First-principles data

At the PET-OMat-S (machine-learned potential) level, Co<sub>5</sub>Ni<sub>2</sub> (I4/mmm) (under an applied pressure of 2 GPa) shows a cell volume per atom of 10.7 Å^3/atom. At the DFT (r2SCAN) level, Pb<sub>5</sub>Ge<sub>4</sub>Si<sub>7</sub> (Pm) shows a cell volume per atom of 25.9 Å^3/atom. According to DFT (r2SCAN), ZrNb<sub>3</sub>CrN<sub>5</sub> (R3m) has a cell volume per atom of 10.7 Å^3/atom. In experiments on unstrained SiO2 (P3121), the volume is 12.58 Å³/atom (diffraction). According to DFT (r2SCAN), SiO2 (P6322) (-2% uniaxial strain along [1-100]) has a cell volume per atom of 15.4 Å^3/atom. At the DFT (r2SCAN) level, La<sub>2</sub>Pt<sub>8</sub>NiPd (P-6m2) shows a cell volume per atom of 18.2 Å^3/atom. At the DFT-PBEsol level, VCr5RhNi (Pmm2) shows a cell volume per atom of 11.7 Å^3/atom. When CH4N2S (Pnma) is measured, the volume is 11.27 Å³/atom (diffraction). At the PET-OMAD-S+D3(BJ) (machine-learned potential) level, thiourea phase V (CH<sub>4</sub>N<sub>2</sub>S) shows a cell volume per atom of 10.2 Å^3/atom. At the DFT (LDA) level, 2H-WTe<sub>2</sub> (under an applied pressure of 3 GPa) shows a cell volume per atom of 22.6 Å^3/atom.